{"compound": "TiFe₄S₄", "space_group": "I4/m", "method": "HSE06", "remark": "doubtful", "calculated band gap [eV]": 0.0}
{"compound": "barium zinc oxysulfide", "space_group": "P6₃mc", "method": "HSE06", "calculated band gap [eV]": 3.6, "lab value": "BaZnOS (Cmcm): band gap = 3.9 eV (powder, diffuse reflectance)"}
{"compound": "Pt₃S₄TeSe", "space_group": "Cm", "method": "LDA", "remark": "doubtful: the gap is so narrow that the bands may be crossed or inverted", "calculated band gap [eV]": 0.1}
{"compound": "In5Ga2P7", "space_group": "R3m", "method": "HSE06", "calculated band gap [eV]": 1.4}
{"compound": "Au₃AgZn₄", "space_group": "R-3m", "system": "at 20 GPa", "method": "OFR2", "calculated band gap [eV]": 0.0}
{"compound": "Sr₂AuP", "space_group": "Fm-3m", "method": "HSE06", "calculated band gap [eV]": 0.9}
{"compound": "Rb₂PdS₂", "space_group": "Immm", "system": "+1% uniaxial strain along [100], other dimensions held", "method": "HSE06", "calculated band gap [eV]": 2.2}
{"compound": "Mg₄TaVAs₆", "space_group": "Cm", "method": "OFR2", "calculated band gap [eV]": 0.4}
{"compound": "Bi₂SSeCl₂", "space_group": "Cm", "method": "LDA", "calculated band gap [eV]": 1.2}
{"compound": "ruthenium monoaluminide", "space_group": "I4₁/amd", "system": "on the lattice of RuPt", "method": "r2SCAN+SOC", "calculated band gap [eV]": 0.0, "lab value": "unstrained RuAl (Pm-3m): band gap = 0 eV (metallic, no gap)"}
{"compound": "rhombohedral lanthanum gallium oxide", "space_group": "R-3c", "system": "-3% uniaxial strain along [0001]", "method": "SCAN", "calculated band gap [eV]": 4.3, "lab value": "unstrained LaGaO3 (Pnma): band gap = 4.4 eV"}
{"compound": "Cu2ZnGeTe4", "space_group": "I-42m", "system": "-4.5% uniaxial strain along [110]", "method": "HSE06", "calculated band gap [eV]": 0.2}
{"compound": "SrZnInGe₂", "space_group": "Imm2", "method": "HISS", "calculated band gap [eV]": 0.0}
{"compound": "ZrWSn₂Se₆S₂", "space_group": "C2/m", "method": "r2SCAN", "calculated band gap [eV]": 0.0}
{"compound": "magnesium boronitride", "space_group": "P4/mmm", "system": "+3% biaxial strain in the (001) plane, other dimensions held", "method": "HSE06", "calculated band gap [eV]": 1.2}
{"compound": "NbVN₂", "space_group": "Imm2", "method": "PBEsol", "calculated band gap [eV]": 0.0}
{"compound": "In₂TeSe", "space_group": "P-6m2", "method": "DD-RSH-CAM", "calculated band gap [eV]": 0.9}
{"compound": "RbAg2RhF6", "space_group": "R-3", "system": "+0.8% biaxial strain in the (11-20) plane", "method": "r2SCANh", "calculated band gap [eV]": 3.2}
{"compound": "Mn₄Al₃GaGe₄", "space_group": "I4mm", "method": "LAK", "calculated band gap [eV]": 0.0}
{"compound": "gallium(III) nitride", "space_group": "Cmc2₁", "method": "MVS", "calculated band gap [eV]": 2.7, "lab value": "GaN (hexagonal): band gap = 3.4 eV (298 K, direct, approximate)"}
{"compound": "cubic double perovskite strontium aluminum niobate", "system": "-0.5% biaxial strain in the (110) plane", "method": "DD-r2SCANH", "calculated band gap [eV]": 5.5}
{"compound": "Ba₂Bi₂O₂Te₃", "space_group": "C2/m", "method": "DD-r2SCANH", "calculated band gap [eV]": 1.9}
{"compound": "YLuCo2", "space_group": "Pm", "method": "PBEsol", "calculated band gap [eV]": 0.0}
{"compound": "Zr₂PdAu₃Al₂", "space_group": "P3m1", "method": "HSE06", "calculated band gap [eV]": 0.0}
{"compound": "ZrAl₂Ga", "space_group": "P4/mmm", "method": "HSE12s", "calculated band gap [eV]": 0.0}
{"compound": "InGa₂P₂Sb", "space_group": "Imm2", "system": "-0.75% uniaxial strain along [010]", "method": "HSE06", "calculated band gap [eV]": 0.8}
{"compound": "orthorhombic ruthenium diboride", "system": "+0.5% biaxial strain in the (100) plane", "method": "HSE06", "calculated band gap [eV]": 0.0, "lab value": "unstrained RuB2 (Pmmn): band gap = 0 eV (a metal, no gap)"}
{"compound": "Ba2AgN", "space_group": "R3m", "method": "SCAN", "calculated band gap [eV]": 0.8}
{"compound": "LaYRu₂Co₂B₄", "space_group": "C222", "system": "-0.75% uniaxial strain along [100]", "method": "r2SCAN", "calculated band gap [eV]": 0.0}
{"compound": "CsZnI₃", "space_group": "Cmc2₁", "method": "HSE06", "calculated band gap [eV]": 4.2}
{"compound": "LaCdAsO", "space_group": "P4/nmm", "system": "on the lattice of LaZnAsO", "method": "HSE06", "calculated band gap [eV]": 2.0}
{"compound": "carborundum", "space_group": "P3m1", "system": "+3% uniaxial strain along [11-20], other dimensions held", "method": "r2SCAN", "calculated band gap [eV]": 1.9, "lab value": "unstrained SiC (4H, P63mc): band gap = 3.2 eV (scanning tunnelling spectroscopy)"}